Zn2HgCd5Se8 [#156], -2% uniaxial strain along [0001] by PBE+D3(BJ) => computed E_g^dir 0.395 eV
AlGa4P5 [#8] by HSE06@PBE => computed E_g^dir 2.676 eV
ZnMgSSe [#156], +1% biaxial strain in the (0001) plane by HSE06@PBE => computed E_g^dir 2.573 eV
GeSiO4 [#65], at 1.5 GPa by PBE0@PBE => computed E_g^dir 5.887 eV
Ta2O5 [#25], +3.6% biaxial strain in the (001) plane by PBE0@PBE => computed E_g^dir 4.741 eV; vs measured: unstrained Ta2O5 (Amm2): band gap = 4.0 eV (powder, diffuse reflectance)
HfSi2N4 [#11], on the lattice of GeSi2N4 by GFN1-xTB (tight binding) => computed E_g^dir 1.318 eV
3R-WS2 [#160] by rVV10 => computed E_g^dir 1.773 eV; vs measured: smallest direct gap = 2.06 eV (3R, 77 K, A exciton transition energy, exciton binding not added)
ZnMgO2 [#160], +1% biaxial strain in the (0001) plane by GW (G₀W₀@PBEsol) => computed E_g^dir 3.197 eV; vs measured: ZnMgO2 (alloy, P63mc): band gap = 4.5 eV (film)
CoVSi [#216], -3% biaxial strain in the (001) plane, other dimensions held by PBE => computed E_g^dir 0.874 eV
ZrGeO4 [#119] by PBE => computed E_g^dir 3.282 eV
Zn3MgS3Te [#156], -1.5% uniaxial strain along [11-20] by PBEsol => computed E_g^dir 0.209 eV
NbAgO2S [#46] by HSE06@PBE => computed E_g^dir 2.376 eV
Pb2HfZrO6 [Amm2], at 12 GPa by HSE06@PBE => computed E_g^dir 3.815 eV
CdK4P2 [#166], +2% uniaxial strain along [0001] by GLLB-SC => computed E_g^dir 3.073 eV
AlGa3O6 [#8], -1.6% biaxial strain in the (100) plane by HSE06@PBE => computed E_g^dir 4.379 eV; vs measured: Al0.5Ga1.5O3 (alloy, monoclinic beta, C2/m): band gap = 5.15 eV (film, XPS energy loss onset)
SnGeSi2O8 [#6], +2% biaxial strain in the (010) plane by PBE => computed E_g^dir 1.808 eV
rock salt LiCl [#225], +3% biaxial strain in the (111) plane by GW (G₀W₀@LDA) => computed E_g^dir 8.777 eV; vs measured: unstrained LiCl (rock salt, Fm-3m): band gap = 9.4 eV (mostly low-temperature values)
Y2MgTe4 [#187], +2% biaxial strain in the (0001) plane by HSE06@PBE => computed E_g^dir 1.995 eV
GaKGeO4 [#173], on the lattice of KGaSiO4 by r²SCAN => computed E_g^dir 4.145 eV
La2K2Si3O10 [#139] by LDA => computed E_g^dir 3.284 eV
zinc blende SiGe by PBEsol0 => computed E_g^dir 3.015 eV
MgKSb [#129] by HSE06 => computed E_g^dir 1.921 eV
SnO [#31], -0.5% uniaxial strain along [001] by PBE0@PBE => computed E_g^dir 3.218 eV; vs measured: unstrained SnO (P4/nmm): smallest direct gap = 2.27 eV
Ga4InN5 [#119] by HSE06 => computed E_g^dir 2.201 eV; vs measured: Ga4InN5 (alloy, P63mc): band gap = 2.58 eV (film, 51 nm, band-edge photoluminescence peak)